Within DFT-r2SCAN, thallium cobalt trichloride (TlCoCl3) [P6_3/mmc, #194] ((10-10) biaxial strain, ε∥ = -2.4%, ε⊥ = 0) is found to have a maximum spin magnetic moment on a single atom of 2.595 μ_B.
CaCo2O6 [P-31m, #162] (+2.25% [11-20] uniaxial strain, lateral dimensions fixed) was studied in HSE12s, where its maximum spin magnetic moment on a single atom equals 1.136 μ_B and its stress along the uniaxial loading direction (positive for tension) equals 5.102 GPa.
Br2O2SmY [Imma, #74] (biaxially strained by +0.5% in the (001) plane) was studied in r2SCAN+D3(BJ), where its maximum spin magnetic moment on a single atom equals 4.864 μ_B and its average in-plane normal stress (+ tensile, − compressive) equals 0.660 GPa.
Within DFT-r2SCAN, AlCoMn2 [F-43m, #216] (uniaxial strain ∥ [001]: +0.5%) is found to have a maximum spin magnetic moment on a single atom of 3.664 μ_B, an E_strain of 0.064 meV/atom and a stress along the uniaxial loading direction (positive for tension) of 0.139 GPa.
AgCl6MnSc [P312, #149] (lattice parameters set to KScMnCl6 values) was studied in r2SCAN+rVV10, where its maximum spin magnetic moment on a single atom equals 4.595 μ_B.
Within TM, Cl8CuPdSr2 [Fmmm, #69] (remark: not the ground state) is found to have a maximum spin magnetic moment on a single atom of 0.539 μ_B and a ΔE_mix vs. I4/mcm SrCuCl4 and I4/mcm SrPdCl4 of 0.050 meV/atom.
Within DFT-HSE06, AuF6Fe [R-3, #148] (biaxially strained by +0.8% in the (10-10) plane) is found to have a maximum spin magnetic moment on a single atom of 4.188 μ_B, an E_strain of 0.360 meV/atom and an average in-plane normal stress (+ tensile, − compressive) of 0.508 GPa.
Within TPSSh, nickel metavanadate (NiV2O6) [C2/m, #12] is found to have a maximum spin magnetic moment on a single atom of 1.610 μ_B.
Hg2MgMnTe4 [P-4m2, #115] was studied in r2SCAN+SOC (remark: not the ground state), where its maximum spin magnetic moment on a single atom equals 4.420 μ_B and its magnitude of the largest atomic orbital magnetic moment equals 0.015 μ_B.
Within r2SCAN0, M'-type gadolinium tantalate (biaxially strained by +2% in the (001) plane) is found to have a maximum spin magnetic moment on a single atom of 6.960 μ_B, an E_strain of 8.390 meV/atom and an average in-plane normal stress (+ tensile, − compressive) of 5.149 GPa.
Within B3PW91, cuprous chromite (CuCrO2) [Cmcm, #63] is found to have a maximum spin magnetic moment on a single atom of 2.821 μ_B. Experimentally, CuCrO2 (R-3m) has an ordered moment of 2.8 μB (for Cr, give or take 0.2, the largest moment of an elliptical helix, at 5 K, by neutron diffraction, on a single crystal).
Within DFT-r2SCAN, ZnIrF6 [R-3] is found to have a maximum spin magnetic moment on a single atom of 0.602 μ_B.
Cl2F2V [P2/c, #13] (at p = 1.5 GPa) was studied in MS1, where its maximum spin magnetic moment on a single atom equals 0.990 μ_B.
Within BEEF-vdW, BaMnO6SrTe [F-43m, #216] (remark: not the ground state) is found to have a maximum spin magnetic moment on a single atom of 4.422 μ_B.
FeIr7 [Fm-3m, #225] was studied in DFT-PBEsol (remark: not the ground state), where its maximum spin magnetic moment on a single atom equals 2.751 μ_B, its νH equals 0.240, its polycrystalline P-wave velocity equals 5.430 km s⁻¹, its transverse acoustic velocity vT in polycrystalline form equals 3.175 km s⁻¹ and its Debye temperature ΘD from the average sound velocity equals 437.1 K.
Within MVS, BeCuF4 [P21/c] is found to have a maximum spin magnetic moment on a single atom of 0.800 μ_B.